Calculated properties

compound; symmetry; case; functional; remark; maximum zone-center phonon frequency (no LO-TO splitting) [cm-1]; expt.
LaYCu2Al6; Amm2; in the LaYCu2In6 lattice; r²SCAN; without LO-TO splitting; 234; -
ScGa2AlN4; Cmmm; (010) in-plane biaxial strain of +3%; GGA-PBEsol; without LO-TO splitting; 677; -
KAsF6; R-3; -1.5% uniaxial strain along [0001]; r²SCAN; without LO-TO splitting; 679; unstrained KAsF6 (R-3): highest zone-centre phonon = 703 cm⁻¹ (powder, infrared absorption)
Sr4SSe3; R-3m; -; r2SCAN+D3(BJ); without LO-TO splitting; 246; -
Mg4OTe3; R3m; -; GGA-PBEsol; without LO-TO splitting; 589; -
ZrTaMo2Ge2; P4mm; -; r²SCAN; without LO-TO splitting; 269; -
YCuOSe; P4/nmm; at 10 GPa; LDA; without LO-TO splitting; 578; -
Ba2BeN2; I4/mmm; -; r²SCAN; without LO-TO splitting; 1193; -
Sc2Co3Ga; R-3m; ε = +1% along [1-100], all other strain components zero; GGA-PBEsol; without LO-TO splitting; 346; -
LiScCl4; P2/m; -; rVV10; without LO-TO splitting; 366; -
NaCl-type GaTe; -; -; HISS+SOC; without LO-TO splitting; 61; GaTe (C2/m): highest zone-centre phonon = 284 cm⁻¹ (Raman scattering)
Y3PdMg2; P4/mmm; -; PET-OMat-S (machine-learned potential); without LO-TO splitting; 221; -